Relaxed structures from a DFT study of Bi on Te's site in As2Te3 (C2/m)

They can include metastable forms and reference structures, such as a clean host or a free molecule. Learned potentials proposed many of the starting structures, and made any amorphous part.

A periodic cell (As40BiTe59, charge -1), relaxed in r2SCAN+rVV10:
100
Lattice="-14.6132 0 -0.0479 -6.4507 10.0542 -9.9761 -6.4507 -10.0542 -9.9761" pbc="T T T"
Te -14.775 0.004 -19.63
As -17.326 0.003 -18.56
Te -12.584 -2.002 -17.051
Te -19.919 0.001 -17.1
Te -12.588 2.009 -17.055
Te -16.392 -2.015 -16.626
Te -23.674 0.005 -16.644
Te -16.394 2.018 -16.626
As -18.832 -2.015 -15.589
As -11.493 0.005 -15.551
As -18.834 2.021 -15.589
As -11.469 -3.979 -15.518
As -11.474 3.99 -15.526
As -15.098 -4.039 -14.426
As -15.053 -0.004 -14.398
As -15.094 4.028 -14.421
As -22.224 -2.026 -14.338
As -22.223 2.027 -14.336
Te -17.531 -4.024 -13.376
Te -10.111 -1.998 -13.38
Te -17.518 -0.001 -13.391
Te -10.108 1.998 -13.375
Te -17.529 4.023 -13.374
Te -10.187 -6.036 -13.345
Te -10.185 6.033 -13.341
Te -13.996 -6.037 -12.9
Te -21.267 -4.058 -12.863
Te -13.987 -2.021 -12.904
Te -13.985 2.015 -12.902
Te -21.264 4.056 -12.859
Te -13.994 6.03 -12.897
Bi -21.103 -0.002 -12.686
As -9.29 -8.047 -11.384
As -16.614 -6.044 -11.427
As -9.306 -4.014 -11.432
As -16.616 -2.025 -11.424
As -9.029 0.002 -11.372
As -16.618 2.02 -11.422
As -9.306 4.011 -11.43
As -16.615 6.04 -11.423
As -9.288 8.042 -11.382
Te -11.835 -4.015 -10.354
Te -11.835 4.013 -10.353
Te -11.826 -8.038 -10.316
Te -19.138 -6.048 -10.332
Te -19.144 -2.028 -10.343
Te -11.881 -0.001 -10.328
Te -19.145 2.023 -10.344
Te -19.138 6.043 -10.329
Te -11.825 8.033 -10.315
Te -15.627 -8.044 -9.7
Te -8.318 -6.022 -9.663
Te -15.633 -4.029 -9.696
Te -15.652 0 -9.685
Te -15.636 4.034 -9.693
Te -8.316 6.027 -9.657
Te -15.626 8.049 -9.696
Te -8.318 -2.009 -9.645
Te -8.318 2.013 -9.647
As -10.911 -1.941 -8.653
As -10.915 1.943 -8.655
As -18.156 -8.06 -8.588
As -10.847 -6.002 -8.578
As -18.158 -4.076 -8.568
As -18.186 0.002 -8.636
As -18.161 4.084 -8.562
As -10.845 6.009 -8.576
As -18.155 8.072 -8.588
Te -13.464 -6.019 -7.13
Te -6.154 -4.036 -7.087
Te -13.51 -2.016 -7.134
Te -6.191 0.001 -7.106
Te -13.507 2.021 -7.133
Te -6.154 4.041 -7.085
Te -13.462 6.023 -7.132
Te -17.232 -6.029 -6.689
Te -17.257 -2.005 -6.661
Te -9.991 0 -6.667
Te -17.257 2.004 -6.66
Te -17.231 6.032 -6.689
Te -9.941 -4.01 -6.64
Te -9.937 4.009 -6.637
As -12.389 -4.007 -5.625
As -5.098 -2.008 -5.611
As -12.437 0.002 -5.644
As -5.099 2.014 -5.61
As -12.385 4.015 -5.624
As -15.894 -4.004 -4.423
As -8.627 -2.015 -4.418
As -15.937 -0.002 -4.442
As -8.628 2.006 -4.419
As -15.896 3.998 -4.427
Te -11.071 -2.008 -3.398
Te -3.754 -0.002 -3.355
Te -11.072 2.004 -3.398
Te -14.834 -2.002 -2.914
Te -7.544 -0.005 -2.898
Te -14.834 1.999 -2.914
As -10.153 -0.002 -1.452
Te -12.687 0 -0.357

A periodic cell (As40BiTe59, charge +1), relaxed in r2SCAN+rVV10:
100
Lattice="-14.6132 0 -0.0479 -6.4507 10.0542 -9.9761 -6.4507 -10.0542 -9.9761" pbc="T T T"
Te -14.884 0.002 -19.613
As -17.314 0.009 -18.533
Te -12.664 -2.009 -17.132
Te -12.662 2.016 -17.127
Te -23.783 0.002 -16.67
Te -16.329 -2.041 -16.595
Te -16.335 2.042 -16.597
Te -20.095 -0.006 -16.421
As -11.614 -4.033 -15.636
As -11.599 0.006 -15.586
As -11.608 4.034 -15.625
As -18.652 -2.202 -15.371
As -18.653 2.208 -15.366
As -22.47 -2.169 -14.497
As -22.475 2.17 -14.505
As -15.014 -4.043 -14.358
As -14.955 -0.009 -14.37
As -15.012 4.035 -14.355
Bi -20.958 -0.001 -13.496
Te -10.253 -6.051 -13.362
Te -17.473 -4.103 -13.372
Te -10.264 -2.041 -13.395
Te -17.413 -0.007 -13.385
Te -10.265 2.038 -13.402
Te -17.476 4.095 -13.382
Te -10.252 6.052 -13.362
Te -21.334 -4.057 -12.925
Te -21.337 4.054 -12.93
Te -13.97 -6.06 -12.836
Te -13.948 -2.04 -12.841
Te -13.95 2.028 -12.839
Te -13.969 6.049 -12.838
As -9.376 -0.017 -11.462
As -9.381 -8.016 -11.439
As -16.577 -6.101 -11.362
As -9.33 -4.041 -11.407
As -16.612 -2.033 -11.405
As -16.615 2.025 -11.408
As -9.328 4.03 -11.408
As -16.578 6.107 -11.359
As -9.387 8.011 -11.443
Te -19.16 -6.041 -10.391
Te -19.175 -1.989 -10.44
Te -11.793 -0.002 -10.369
Te -19.177 1.988 -10.442
Te -19.161 6.043 -10.393
Te -11.875 -8.038 -10.284
Te -11.849 -4.033 -10.302
Te -11.845 4.028 -10.298
Te -11.874 8.03 -10.289
Te -8.363 -6.034 -9.697
Te -15.66 -4.037 -9.652
Te -8.34 -2.012 -9.716
Te -15.671 0.003 -9.705
Te -8.339 2.015 -9.714
Te -15.662 4.038 -9.652
Te -8.359 6.037 -9.706
Te -15.651 -8.064 -9.627
Te -15.653 8.065 -9.629
As -18.244 0.005 -8.661
As -18.225 -8.047 -8.614
As -10.883 -6.031 -8.567
As -18.234 -4.038 -8.642
As -10.837 -2.046 -8.571
As -10.829 2.049 -8.569
As -18.232 4.044 -8.643
As -10.878 6.034 -8.57
As -18.229 8.056 -8.612
Te -6.232 -3.997 -7.177
Te -13.467 -1.979 -7.183
Te -6.22 0.004 -7.177
Te -13.474 1.988 -7.174
Te -6.236 4.006 -7.181
Te -13.447 -6.022 -7.036
Te -13.444 6.024 -7.04
Te -17.342 -5.962 -6.745
Te -9.943 -3.995 -6.653
Te -17.316 -1.992 -6.713
Te -17.319 1.998 -6.716
Te -17.343 5.964 -6.743
Te -9.935 0 -6.637
Te -9.944 3.993 -6.648
As -5.148 -2 -5.654
As -5.151 2.009 -5.656
As -12.395 -3.959 -5.631
As -12.395 0.004 -5.65
As -12.397 3.966 -5.628
As -16.011 -0.001 -4.464
As -15.957 -3.971 -4.442
As -8.613 -2.004 -4.387
As -8.614 1.994 -4.388
As -15.958 3.97 -4.438
Te -11.054 -1.993 -3.36
Te -3.839 0.002 -3.394
Te -11.055 1.988 -3.36
Te -14.908 -1.983 -2.925
Te -7.546 -0.005 -2.857
Te -14.912 1.978 -2.917
As -10.169 0 -1.44
Te -12.726 -0.001 -0.379

A periodic cell (As40BiTe59, charge +3), relaxed in r2SCAN+rVV10:
100
Lattice="-14.6132 0 -0.0479 -6.4507 10.0542 -9.9761 -6.4507 -10.0542 -9.9761" pbc="T T T"
Te -14.859 0.002 -19.639
As -17.404 -0.008 -18.542
Te -12.702 -2.021 -17.182
Te -19.997 -0.016 -17.105
Te -12.658 1.973 -17.124
Te -23.764 -0.083 -16.696
Te -16.456 -1.994 -16.612
Te -16.484 2.007 -16.623
As -11.658 -4.045 -15.692
As -11.609 -0.051 -15.665
As -18.904 -2.012 -15.576
As -18.942 2.013 -15.621
As -11.631 3.987 -15.625
As -22.645 2.336 -14.61
As -15.066 -4.043 -14.411
As -15.129 0.001 -14.448
As -15.127 4.013 -14.405
As -22.079 -1.935 -13.871
Te -10.073 -2.123 -13.463
Te -10.211 -6.001 -13.352
Te -17.507 -4.032 -13.391
Te -10.438 2.137 -13.391
Te -17.577 3.994 -13.367
Te -17.537 -0.005 -13.337
Te -10.322 6.046 -13.32
Te -21.414 4.071 -13.024
Te -14.006 -6.066 -12.917
Te -13.989 -1.998 -12.933
Te -14.055 2.016 -12.902
Te -14.059 6.017 -12.896
Te -21.242 -4.166 -12.705
As -9.918 0.005 -11.888
As -16.594 -6.082 -11.456
As -16.508 -1.966 -11.504
As -16.645 6.023 -11.468
As -9.376 -8.098 -11.421
Bi -21.721 -0.302 -11.354
As -16.609 2.04 -11.432
As -9.383 8.081 -11.406
As -9.284 -4.187 -11.317
As -9.296 4.129 -11.314
Te -19.129 -6.07 -10.355
Te -19.074 -1.996 -10.401
Te -19.16 1.984 -10.369
Te -19.201 6.005 -10.399
Te -11.907 -8.069 -10.342
Te -11.852 -4.043 -10.332
Te -11.996 0.03 -10.316
Te -11.863 4.039 -10.276
Te -11.914 8.053 -10.315
Te -15.641 -8.102 -9.724
Te -15.636 -4.053 -9.734
Te -15.62 0.023 -9.708
Te -15.65 4.047 -9.698
Te -8.397 6.09 -9.662
Te -15.684 8.02 -9.726
Te -8.394 -6.129 -9.629
Te -8.29 2.147 -9.561
Te -8.206 -2.282 -9.434
As -18.193 -4.033 -8.778
As -18.227 8.014 -8.678
As -18.141 -8.205 -8.633
As -10.957 -6.095 -8.604
As -10.929 -2.053 -8.561
As -18.155 0.097 -8.606
As -18.167 4.126 -8.606
As -10.974 6.081 -8.571
As -10.838 2.095 -8.514
Te -13.563 -6.051 -7.171
Te -13.478 -1.992 -7.189
Te -6.225 4.015 -7.191
Te -6.183 -4.074 -7.129
Te -6.175 -0.029 -7.129
Te -13.483 2.017 -7.116
Te -13.522 6.036 -7.112
Te -10.041 -4.039 -6.657
Te -17.247 -2.042 -6.655
Te -17.294 2.045 -6.677
Te -17.343 6.045 -6.733
Te -17.227 -6.058 -6.55
Te -9.962 -0.009 -6.641
Te -10.002 4.036 -6.641
As -12.486 -4.035 -5.646
As -5.089 -2.049 -5.609
As -12.399 0.022 -5.607
As -5.137 2.023 -5.639
As -12.43 4.035 -5.574
As -16.074 -3.866 -4.483
As -8.688 -2.03 -4.456
As -16.022 0.025 -4.482
As -8.672 1.985 -4.464
As -15.896 4.014 -4.39
Te -11.128 -2.037 -3.401
Te -3.854 0.013 -3.391
Te -11.113 1.996 -3.423
Te -14.934 -1.951 -2.954
Te -7.603 -0.028 -2.945
Te -14.9 1.99 -2.923
As -10.166 -0.05 -1.508
Te -12.719 0.007 -0.409

A periodic cell (As20BiTe29, charge +1), relaxed in r2SCAN+rVV10 with forces of up to 0.12 eV/Å left:
50
Lattice="-0.8559 0 9.9521 7.3066 -10.0542 0.0239 7.3066 10.0542 0.0239" pbc="T T T"
Te 5.37 -6.035 0.305
Te 5.433 -1.925 0.38
Te 12.656 -0.066 0.408
Te 5.335 2.071 0.416
Te 5.366 5.981 0.413
As 2.867 -1.779 1.318
As 2.726 1.99 1.303
As 10.158 -4.171 1.478
As 10.135 -0.168 1.456
As 10.239 4.187 1.463
Te 7.315 -8.059 2.668
Te 7.382 -4.03 2.671
Te 7.449 0.04 2.795
Te 7.436 8.009 2.833
Te 7.572 4.136 2.878
Te 3.824 -3.998 3.407
Te 10.874 -2.057 3.415
Te 3.542 0.055 3.37
Te 11.057 1.986 3.44
Te 3.497 3.982 3.419
As 8.305 -6.057 4.178
As 8.38 -2.031 4.224
As 1.047 0.035 4.187
As 8.569 2.059 4.268
As 8.602 6.143 4.387
As 4.982 -2.3 5.558
As 5.079 -6.227 5.666
As 12.564 -0.024 5.763
As 5.362 6.07 5.793
As 5.642 2.177 5.867
Te 3.095 2.012 6.487
Te 10.15 -4.021 6.581
Te 2.67 -2.007 6.625
Te 10.08 -0.043 6.623
Te 9.981 4.015 6.689
Te 6.158 -4.088 7.034
Te 6.195 -8.099 7.246
Te 6.256 8.066 7.297
Te 6.381 4.19 7.403
Bi 6.676 0.181 7.538
As 3.56 -4.067 8.511
As 3.579 4.026 8.498
As 10.853 -2.094 8.614
As 3.953 0.118 8.577
As 10.805 1.857 8.604
Te 8.348 -6.029 9.522
Te 1.038 0.033 9.53
Te 8.186 1.845 9.574
Te 8.328 -2.112 9.668
Te 8.381 6.047 9.675

A periodic cell (As20BiTe29, charge +3), relaxed in r2SCAN+rVV10 with forces of up to 0.13 eV/Å left:
50
Lattice="-0.8559 0 9.9521 7.3066 -10.0542 0.0239 7.3066 10.0542 0.0239" pbc="T T T"
Te 5.369 -1.988 0.349
Te 5.365 -5.998 0.388
Te 12.616 0.065 0.428
Te 5.447 1.947 0.359
Te 5.403 5.986 0.383
As 10.124 -4.009 1.336
As 2.796 -2.047 1.372
As 2.961 1.977 1.444
As 10.106 4.089 1.394
As 10.214 0.066 1.56
Te 7.463 8.088 2.673
Te 7.577 -8.014 2.777
Te 7.601 -4.096 2.863
Te 7.56 3.968 2.949
Te 3.625 -4.008 3.279
Te 11.18 2.093 3.347
Te 3.859 4.087 3.328
Te 11.115 -2.002 3.409
Te 7.418 -0.108 3.429
Te 3.648 -0.047 3.358
As 1.185 -0.014 4.229
As 8.465 6.123 4.22
As 8.644 -6.103 4.303
As 8.721 -2.256 4.431
As 8.934 2.343 4.621
As 4.852 2.3 5.503
As 5.26 -2.239 5.67
As 5.281 -6.066 5.779
As 12.588 0.01 5.761
As 5.179 6.14 5.754
Bi 6.686 0.16 6.279
Te 2.83 -2.033 6.569
Te 2.538 2.035 6.635
Te 10.035 4.073 6.56
Te 10.042 -4.076 6.715
Te 10.118 -0.032 6.676
Te 6.186 3.986 7.048
Te 6.224 -8.039 7.284
Te 6.26 -4.093 7.313
Te 6.235 8.064 7.273
As 3.512 -0.044 8.497
As 10.779 2.048 8.631
As 3.652 -3.949 8.669
As 10.891 -2.023 8.654
As 3.616 4 8.663
Te 1.102 0.064 9.571
Te 8.342 6.013 9.573
Te 8.382 -6.015 9.661
Te 8.34 -1.957 9.684
Te 8.266 1.983 9.663

A periodic cell (As20BiTe29, charge +2, atomic moments summing to 0.6 μB), relaxed in r2SCAN+rVV10:
50
Lattice="-0.8559 0 9.9521 7.3066 -10.0542 0.0239 7.3066 10.0542 0.0239" pbc="T T T"
Te 5.355 -6.023 0.258
Te 5.43 -1.939 0.319
Te 12.683 -0.083 0.374
Te 5.347 2.07 0.421
Te 5.395 5.973 0.397
As 2.889 -1.756 1.295
As 2.713 2.029 1.259
As 10.16 4.147 1.328
As 10.181 -4.145 1.44
As 10.184 -0.184 1.478
Te 7.326 -8.044 2.621
Te 7.402 -4.015 2.659
Te 7.481 0.04 2.821
Te 7.497 8.022 2.838
Te 7.598 4.152 2.871
Te 3.593 0.083 3.324
Te 3.84 -4.031 3.389
Te 10.902 -2.08 3.404
Te 11.064 1.981 3.397
Te 3.485 3.97 3.427
As 8.277 -6.063 4.164
As 8.401 -2.037 4.239
As 1.089 0.071 4.153
As 8.587 2.075 4.267
As 8.634 6.151 4.399
As 4.868 -2.375 5.362
As 5.105 -6.226 5.646
As 12.571 -0.013 5.707
As 5.398 6.083 5.779
As 5.685 2.22 5.854
Te 3.125 2.033 6.449
Te 10.181 -4.044 6.566
Te 2.627 -1.99 6.565
Te 10.089 -0.059 6.61
Te 9.982 3.964 6.648
Te 6.125 -4.075 6.956
Te 6.212 -8.107 7.233
Te 6.265 8.097 7.268
Te 6.395 4.213 7.405
Bi 6.684 0.247 7.557
As 3.546 -4.061 8.444
As 3.6 4.038 8.504
As 10.878 -2.089 8.576
As 4 0.143 8.564
As 10.871 1.868 8.566
Te 8.345 -5.997 9.501
Te 1.073 0.041 9.49
Te 8.227 1.851 9.585
Te 8.345 -2.105 9.653
Te 8.37 6.084 9.661

A periodic cell (As20BiTe29, charge +2, atomic moments summing to 0.6 μB), relaxed in r2SCAN+rVV10:
50
Lattice="-0.8559 0 9.9521 7.3066 -10.0542 0.0239 7.3066 10.0542 0.0239" pbc="T T T"
Te 5.305 -1.91 0.306
Te 5.515 2.158 0.319
Te 5.43 -5.999 0.356
Te 12.687 -0.063 0.368
Te 5.38 6.051 0.355
As 2.707 2.04 1.309
As 10.161 -4.074 1.412
As 10.143 -0.107 1.437
As 10.18 3.999 1.364
As 2.817 -1.854 1.46
Te 7.552 -8.046 2.745
Te 7.436 -3.97 2.717
Te 7.52 0.077 2.785
Te 7.599 4.093 2.856
Te 7.546 8.065 2.965
Te 3.732 0.086 3.319
Te 3.589 4.075 3.314
Te 10.935 -2.015 3.373
Te 11.078 2.021 3.392
Te 3.871 -3.94 3.513
As 8.44 -5.953 4.216
As 8.457 -1.999 4.237
As 1.323 0.051 4.328
As 8.628 2.05 4.304
As 8.596 6.026 4.381
As 4.894 -2.336 5.432
As 5.073 -6.12 5.673
As 12.489 0.023 5.695
As 5.208 6.121 5.683
As 5.519 2.076 5.949
Te 2.952 2.089 6.433
Te 10.029 -3.962 6.555
Te 2.515 -2.057 6.586
Te 10.056 0.04 6.665
Te 9.961 4.02 6.663
Te 6.134 -4.025 7.031
Te 6.239 -8.057 7.159
Te 6.182 8.087 7.199
Te 6.284 4.234 7.271
Bi 6.024 0.438 8.188
As 3.241 -0.135 8.284
As 10.848 -2.03 8.547
As 10.981 1.926 8.564
As 3.642 4.049 8.553
As 3.581 -4.079 8.671
Te 8.356 -6.02 9.535
Te 8.305 -1.975 9.58
Te 0.774 -0.023 9.71
Te 8.425 2.069 9.652
Te 8.346 6.059 9.715

A periodic cell (As20BiTe29, charge +3), relaxed in HSE06:
50
Lattice="-0.8559 0 9.9521 7.3066 -10.0542 0.0239 7.3066 10.0542 0.0239" pbc="T T T"
Te 5.389 6.107 0.344
Te 5.342 -6.092 0.405
Te 12.702 0.074 0.404
Te 5.503 2.106 0.414
Te 5.53 -2.349 0.594
As 10.125 -3.882 1.318
As 2.854 -2.17 1.32
As 10.115 3.977 1.411
As 10.185 0.085 1.466
As 3.04 1.907 1.453
Te 7.446 -0.047 2.621
Te 7.329 4.005 2.574
Te 7.479 8.095 2.603
Te 7.567 -8.021 2.802
Te 7.585 -4.081 2.814
Te 3.472 -4.085 3.345
Te 3.709 -0.057 3.285
Te 10.954 -1.942 3.375
Te 10.786 2.062 3.419
Te 3.795 4.032 3.501
As 8.28 2.006 4.108
As 8.274 6.022 4.081
As 8.498 -1.976 4.207
As 1.249 -0.034 4.151
As 8.543 -6.058 4.311
As 4.843 2.398 5.319
As 5.255 6.205 5.76
As 5.534 -6.053 5.862
As 12.789 0.03 5.852
Te 3.054 -2.179 6.21
As 5.629 -1.988 6.191
Te 2.496 2.119 6.538
Te 10.322 4.026 6.548
Te 10.299 0.027 6.582
Te 10.121 -3.95 6.656
Te 6.172 4.026 6.929
Te 6.357 -8.049 7.407
Te 6.346 8.079 7.358
Te 6.393 -4.136 7.503
As 2.985 -0.098 7.842
As 3.673 -4.226 8.606
As 11.022 -1.865 8.555
As 10.896 1.982 8.55
Bi 5.675 -0.317 8.685
As 3.618 4.212 8.651
Te 8.369 1.971 9.538
Te 8.412 5.971 9.544
Te 8.454 -1.929 9.602
Te 1.062 0.029 9.594
Te 8.435 -5.992 9.703

A periodic cell (As20BiTe29, charge +2, net moment 1 μB), relaxed in HSE06 with forces of up to 0.11 eV/Å left:
50
Lattice="-0.8559 0 9.9521 7.3066 -10.0542 0.0239 7.3066 10.0542 0.0239" pbc="T T T"
Te 5.33 -6.032 0.336
Te 5.349 6.004 0.347
Te 5.344 -2.01 0.357
Te 12.517 0.012 0.393
Te 5.371 1.982 0.36
As 10.137 -4.043 1.369
As 2.837 -2.032 1.402
As 2.899 2.016 1.422
As 10.133 4.065 1.401
As 10.122 0.009 1.487
Te 7.505 -8.043 2.69
Te 7.47 8.073 2.677
Te 7.527 -4.055 2.806
Te 7.545 4.005 2.903
Te 3.619 -4.016 3.289
Te 11.03 -2.032 3.344
Te 11.091 2.052 3.312
Te 3.678 4.065 3.275
Te 3.591 0.005 3.377
Te 7.39 -0.037 3.528
As 8.523 -6.093 4.195
As 1.127 0.002 4.173
As 8.472 6.115 4.206
As 8.688 -2.267 4.413
As 8.831 2.285 4.519
As 5.084 2.235 5.619
As 5.219 -2.248 5.669
As 5.288 -6.075 5.826
As 12.699 -0.003 5.828
As 5.286 6.085 5.815
Bi 6.692 0.035 6.422
Te 10.208 -0.026 6.545
Te 10.11 -4.082 6.626
Te 2.807 -2.015 6.574
Te 2.715 2.012 6.618
Te 10.081 4.058 6.571
Te 6.224 4.017 7.211
Te 6.257 -8.043 7.336
Te 6.246 -4.074 7.305
Te 6.28 8.04 7.337
As 3.47 -0.013 8.489
As 10.824 -2.053 8.592
As 10.763 2.027 8.581
As 3.577 3.968 8.641
As 3.592 -3.961 8.658
Te 8.36 -6.038 9.635
Te 8.334 -1.992 9.61
Te 1.088 0.018 9.581
Te 8.299 2.008 9.631
Te 8.352 6.045 9.629

A periodic cell (As20BiTe29, charge +1), relaxed in HSE06 with forces of up to 0.12 eV/Å left:
50
Lattice="-0.8559 0 9.9521 7.3066 -10.0542 0.0239 7.3066 10.0542 0.0239" pbc="T T T"
Te 5.342 -6.018 0.337
Te 5.339 6.019 0.339
Te 5.34 -2 0.356
Te 12.491 0 0.389
Te 5.341 2.001 0.358
As 10.151 -4.062 1.408
As 2.871 -2.028 1.42
As 10.084 -0.003 1.436
As 2.871 2.027 1.421
As 10.154 4.059 1.408
Te 7.467 -8.066 2.691
Te 7.467 8.064 2.691
Te 7.506 -4.039 2.805
Te 7.511 4.038 2.804
Te 3.621 -4.038 3.304
Te 11.026 -2.031 3.324
Te 11.029 2.029 3.324
Te 3.618 4.037 3.304
Te 3.592 -0.001 3.389
Te 7.368 -0.001 3.532
As 8.462 -6.094 4.191
As 1.126 -0.002 4.176
As 8.466 6.092 4.19
As 8.712 -2.274 4.423
As 8.716 2.273 4.424
As 5.192 -2.233 5.676
As 5.199 2.231 5.678
As 5.305 -6.069 5.835
As 12.733 -0.001 5.841
As 5.308 6.066 5.837
Bi 6.723 -0.003 6.466
Te 10.234 0.001 6.508
Te 10.111 -4.054 6.591
Te 2.779 -2.017 6.579
Te 2.782 2.017 6.576
Te 10.108 4.054 6.591
Te 6.294 -8.035 7.343
Te 6.253 -4.052 7.301
Te 6.256 4.049 7.305
Te 6.293 8.033 7.345
As 3.503 0 8.493
As 3.564 -3.967 8.631
As 10.786 -2.047 8.566
As 10.786 2.044 8.565
As 3.564 3.964 8.629
Te 8.353 -6.048 9.635
Te 8.316 -2.011 9.591
Te 1.119 -0.002 9.574
Te 8.318 2.009 9.593
Te 8.353 6.045 9.637

A periodic cell (As20BiTe29, net moment 1 μB), relaxed in HSE06:
50
Lattice="-0.8559 0 9.9521 7.3066 -10.0542 0.0239 7.3066 10.0542 0.0239" pbc="T T T"
Te 5.362 -6.019 0.36
Te 5.37 -1.979 0.381
Te 12.633 0.005 0.358
Te 5.357 2.012 0.382
Te 5.353 6.036 0.356
As 2.805 -1.912 1.305
As 2.798 1.908 1.311
As 10.131 -0.011 1.397
As 10.194 -4.132 1.486
As 10.201 4.114 1.485
Te 7.398 -8.055 2.704
Te 7.456 -4.058 2.715
Te 7.445 -0.011 2.718
Te 7.46 4.04 2.708
Te 7.403 8.029 2.698
Te 3.596 -4.01 3.339
Te 10.898 -2.039 3.395
Te 3.52 -0.023 3.363
Te 10.896 2.022 3.396
Te 3.583 3.971 3.351
As 1.054 -0.012 4.142
As 8.431 -6.076 4.193
As 8.428 -2.027 4.181
As 8.425 2.014 4.177
As 8.443 6.06 4.186
As 5.312 -6.047 5.8
As 12.541 0.008 5.808
As 5.311 6.059 5.797
As 5.488 -2.063 5.883
As 5.51 2.079 5.875
Te 3.004 2.014 6.545
Te 10.139 -4.049 6.611
Te 2.992 -1.987 6.569
Te 10.07 0.014 6.614
Te 10.146 4.073 6.621
Te 6.24 -8.062 7.277
Te 6.331 -4.089 7.331
Te 6.332 4.11 7.334
Te 6.24 8.076 7.271
Bi 6.516 0.015 7.502
As 3.562 -3.995 8.533
As 3.556 4.007 8.523
As 10.822 -2.024 8.612
As 3.873 0.013 8.56
As 10.826 2.027 8.612
Te 1.045 -0.011 9.542
Te 8.367 -6.067 9.595
Te 8.37 6.04 9.594
Te 8.335 -2.046 9.67
Te 8.331 2.014 9.665

A periodic cell (As20BiTe29, charge -1), relaxed in HSE06:
50
Lattice="-0.8559 0 9.9521 7.3066 -10.0542 0.0239 7.3066 10.0542 0.0239" pbc="T T T"
Te 5.359 -6.014 0.358
Te 5.363 -1.995 0.361
Te 12.622 -0.001 0.377
Te 5.362 1.994 0.36
Te 5.359 6.013 0.356
As 2.81 -1.898 1.302
As 2.808 1.896 1.3
As 10.118 -0.001 1.388
As 10.226 -4.142 1.512
As 10.226 4.137 1.513
Te 7.395 -8.037 2.717
Te 7.477 -4.07 2.742
Te 7.43 -0.001 2.733
Te 7.477 4.068 2.741
Te 7.397 8.034 2.718
Te 3.62 -3.988 3.362
Te 10.906 -2.032 3.405
Te 3.542 -0.002 3.371
Te 10.905 2.029 3.406
Te 3.62 3.984 3.361
As 1.063 -0.002 4.136
As 8.471 -6.086 4.206
As 8.434 -2.026 4.189
As 8.433 2.022 4.189
As 8.47 6.081 4.207
As 5.275 -6.062 5.787
As 12.508 0 5.809
As 5.274 6.06 5.786
As 5.522 -2.061 5.859
As 5.522 2.057 5.858
Te 3.003 -2.01 6.506
Te 3.003 2.009 6.505
Te 10.111 -4.038 6.63
Te 10.041 0.001 6.628
Te 10.112 4.036 6.63
Te 6.231 -8.071 7.256
Te 6.317 -4.106 7.305
Te 6.316 4.102 7.304
Te 6.23 8.067 7.255
Bi 6.529 -0.002 7.526
As 3.534 -3.985 8.482
As 3.535 3.981 8.482
As 10.818 -2.034 8.627
As 3.893 -0.002 8.562
As 10.82 2.031 8.63
Te 1.061 -0.002 9.543
Te 8.377 -6.071 9.595
Te 8.377 6.067 9.597
Te 8.334 -2.044 9.681
Te 8.335 2.039 9.682

A periodic cell (As20BiTe29, charge +3), relaxed in DD-RSH-CAM:
50
Lattice="-0.8559 0 9.9521 7.3066 -10.0542 0.0239 7.3066 10.0542 0.0239" pbc="T T T"
Te 5.365 -6.08 0.409
Te 12.719 0.077 0.415
Te 5.511 2.117 0.429
Te 5.4 6.096 0.359
Te 5.53 -2.334 0.587
As 10.115 -3.895 1.336
As 2.839 -2.156 1.323
As 10.11 3.978 1.417
As 10.172 0.079 1.47
As 3.015 1.931 1.458
Te 7.433 -0.048 2.625
Te 7.317 4.006 2.569
Te 7.467 8.1 2.612
Te 7.568 -8.022 2.799
Te 7.571 -4.074 2.813
Te 3.719 -0.057 3.291
Te 3.47 -4.097 3.355
Te 10.964 -1.948 3.384
Te 10.79 2.064 3.437
Te 3.81 4.048 3.488
As 8.272 2.007 4.116
As 8.261 6.015 4.095
As 8.494 -1.978 4.23
As 1.251 -0.029 4.175
As 8.542 -6.053 4.321
As 4.841 2.373 5.317
As 5.266 6.179 5.746
As 5.54 -6.048 5.844
As 12.803 0.026 5.828
Te 3.056 -2.192 6.189
As 5.642 -1.974 6.157
Te 2.478 2.116 6.535
Te 10.315 4.023 6.536
Te 10.12 -3.953 6.649
Te 10.31 0.023 6.576
Te 6.172 3.991 6.958
Te 6.366 -8.047 7.404
Te 6.357 8.07 7.353
Te 6.417 -4.118 7.491
As 2.963 -0.108 7.855
As 10.916 1.996 8.548
As 3.689 -4.199 8.591
As 11.039 -1.879 8.563
As 3.628 4.196 8.643
Bi 5.691 -0.291 8.663
Te 8.362 1.973 9.528
Te 8.406 5.969 9.534
Te 8.45 -1.927 9.59
Te 1.016 0.029 9.607
Te 8.417 -6 9.693

A periodic cell (As20BiTe29, charge +2, net moment 1 μB), relaxed in DD-RSH-CAM:
50
Lattice="-0.8559 0 9.9521 7.3066 -10.0542 0.0239 7.3066 10.0542 0.0239" pbc="T T T"
Te 5.346 -6.03 0.345
Te 5.35 -1.99 0.363
Te 12.532 0.013 0.398
Te 5.377 1.975 0.355
Te 5.362 6.006 0.354
As 10.126 -4.042 1.377
As 2.825 -2.029 1.404
As 2.886 2.014 1.423
As 10.124 4.059 1.403
As 10.12 0.006 1.493
Te 7.499 -8.041 2.689
Te 7.461 8.07 2.675
Te 7.525 -4.047 2.799
Te 7.546 3.995 2.897
Te 3.632 -4.018 3.296
Te 11.111 2.054 3.314
Te 3.687 4.054 3.284
Te 11.044 -2.034 3.352
Te 3.595 -0.002 3.391
Te 7.383 -0.023 3.508
As 8.52 -6.089 4.212
As 1.121 0.002 4.192
As 8.468 6.112 4.221
As 8.685 -2.26 4.425
As 8.836 2.273 4.529
As 5.081 2.225 5.611
As 5.216 -2.247 5.658
As 5.287 -6.076 5.814
As 12.712 -0.004 5.811
As 5.288 6.083 5.799
Bi 6.713 0.032 6.426
Te 10.207 -0.021 6.529
Te 10.096 -4.071 6.616
Te 2.789 -2.024 6.565
Te 2.694 2.02 6.608
Te 10.068 4.066 6.576
Te 6.223 4.016 7.219
Te 6.262 -8.041 7.342
Te 6.248 -4.072 7.308
Te 6.286 8.035 7.341
As 3.473 -0.012 8.49
As 10.837 -2.049 8.591
As 10.777 2.024 8.579
As 3.586 3.97 8.63
As 3.605 -3.957 8.655
Te 8.349 -6.04 9.628
Te 8.322 -1.991 9.61
Te 1.072 0.016 9.577
Te 8.288 2.002 9.628
Te 8.34 6.041 9.619
